First-principles data

According to r2SCAN meta-GGA, GdNi2 (space group Fd-3m) has a mean atomic volume of 15 Å^3/atom.
According to PBEsol ΔSCF, scaled to measurement, Ca2BeF6 (space group C2/c) has a lowest Ce³⁺ 4f–5d absorption energy of 4.37 eV and a Ce³⁺ 5d → 4f emission band position of 3.92 eV.